First-principles data

Sb$_{4}$O$_{5}$Cl$_{2}$ (P2$_{1}$/c), Te$_\text{Cl}$, 1 in 8 by DFT-PBEsol → substitution energy 2.72 eV
vanadium(III) chloride (R-3), 2D slab, 2 layers by rev-vdW-DF2 → calculated band gap 0.00 eV [experiment: VCl3 (R-3): band gap 2.08 eV (film, 1 layer, 4.3 K, scanning tunnelling spectroscopy)]
MnCaF$_{6}$ (C2/m) by TM → calculated band gap 2.91 eV
SrAg3Ga2 (P6/mmm) by DFT-PBEsol → density of states within about 0.4 eV of the Fermi level 0.454 states/eV per atom